Simulation summary

## Ba₂CaHg₂ intermetallic [I4/mmm]
r2SCAN meta-GGA results
formation energy from the elements: -0.47 eV/atom

## praseodymium palladium antimonide PrPdSb₂ [P4/nmm]
r²SCAN+rVV10 results
formation energy from the elements: -0.95 eV/atom

## thorium rhodium phosphide ThRhP [P6̄m2]
r2SCAN meta-GGA results
formation energy from the elements: -1.44 eV/atom

## Mg3N [P63/mmc]
r2SCAN meta-GGA results
formation energy from the elements: -0.49 eV/atom

## TiS₂ (titanium disulfide) [R3m], no spin
r2SCAN meta-GGA results
formation energy from the elements: -1.34 eV/atom
measured: TiS2 (hexagonal, P-3m1): formation enthalpy = -407.1 kJ/mol (298 K)

## Li₆Ba₂Au intermetallic [Cmcm]
r²SCAN+rVV10 results
formation energy from the elements: -0.16 eV/atom

## InSb₂Se₄Br [R3m]
r²SCAN+rVV10 results
formation energy from the elements: -0.47 eV/atom

## NaBiI₄O₁₂ [P2₁2₁2]
r²SCAN+rVV10 results
formation energy from the elements: -0.71 eV/atom

## Au₃Cd intermetallic [I4/mmm]
r2SCAN meta-GGA results
formation energy from the elements: -0.16 eV/atom

## Cs2Y2W3O13 [C2/c]
r2SCAN meta-GGA results
formation energy from the elements: -2.71 eV/atom

## Cs2TlAgF6 [Fm-3m]
r2SCAN meta-GGA results
formation energy from the elements: -2.32 eV/atom

## ScRh6Ir [Fm-3m]
DFT (PBEsol) results
formation energy from the elements: -0.36 eV/atom

## lithium iron oxide Li₃Fe₂O₅ [Immm]
r2SCAN meta-GGA results
formation energy from the elements: -1.86 eV/atom

## sodium gallium nitride Na₂Ga₃N₃ [P3m1]
r2SCAN meta-GGA results
formation energy from the elements: -0.40 eV/atom

## spinel mercury indium sulfide
r2SCAN meta-GGA results
formation energy from the elements: -0.64 eV/atom

## molybdenum beryllium carbide MoBe₂C₂ [P6₃/mmc]
r2SCAN meta-GGA results
formation energy from the elements: -0.23 eV/atom

## PdTe [R-3m]
vdW-DF-cx results
formation energy from the elements: -0.28 eV/atom
measured: PdTe (P63/mmc): formation enthalpy = -9 kcal/mol, or -0.195 eV/atom (298 K)

## SrSbI [P4/nmm]
optB86b-vdW results
formation energy from the elements: -1.28 eV/atom

## titanium iron phosphide Ti₂FeP₂ [I4̄2d]
DFT (PBE) results
formation energy from the elements: -0.94 eV/atom

## CClOF₃ [Cm]
rev-vdW-DF2 results
formation energy from the elements: -1.26 eV/atom

## LiLa2Rh [Fm-3m]
r²SCAN+rVV10 results
formation energy from the elements: -0.31 eV/atom

## NO₃Cl (chlorine nitrate) [P2₁]
r²SCAN+rVV10 results
formation energy from the elements: -0.13 eV/atom

## MgZnAs4 [F222]
r²SCAN+rVV10 results
formation energy from the elements: -0.28 eV/atom

## skutterudite iridium triantimonide
r2SCAN meta-GGA results
formation energy from the elements: -0.40 eV/atom
measured: formation enthalpy = -182 kJ/mol, or -0.4716 eV/atom (powder, high-temperature direct synthesis calorimetry)